First-principles data

SevenNet-0 (machine-learned potential) gives tungsten diphosphide (C2/m) (ε_biax = +0.5% in the (010) plane) an atomic volume of 14.9 Å³ per atom. Experiment gives unstrained WP2 (C2/m) a volume of 14.60 Å³/atom (diffraction). LDA gives Pb2ZrTiO6 (Amm2) (-1% uniaxial strain along [010]) a conduction-band effective mass of 0.31 m0. MACE-MPA-0 (machine-learned potential) gives C36 NbCo₂ (P6₃/mmc) an atomic volume of 12.8 Å³ per atom. In experiments on NbCo2 (Fd-3m), the volume is 12.95 Å³/atom (diffraction). PBE predicts that perovskite potassium zinc fluoride (Pm3̄m) (-1.5% uniaxial strain parallel to [001]) has an energy relative to the unstrained structure of 1.186 meV atom⁻¹ and a tension-positive uniaxial stress of -1.500 GPa. PET-OMAD-S (machine-learned potential) gives ordered HgS₀.₂Se₀.₄Te₀.₄ (R3m) (remark: without LO-TO splitting) a highest optical phonon frequency at Γ of 243 cm⁻¹. MACE-MPA-0+D3(BJ) (machine-learned potential) gives Sn5O6 (P21/c) (-2% uniaxial strain along [001]) an energy relative to the unstrained structure of 1.370 meV atom⁻¹ and a tension-positive uniaxial stress of -1.252 GPa. r2SCAN predicts that LiBiO₂ (R3̄m) has an atomic volume of 13.4 Å³ per atom. As measured, LiBiO2 (Ibam) has a volume of 14.51 Å³/atom (diffraction). LDA gives a 2D sheet of Bi₃SbSe₆ a formation enthalpy of -0.29 eV atom⁻¹.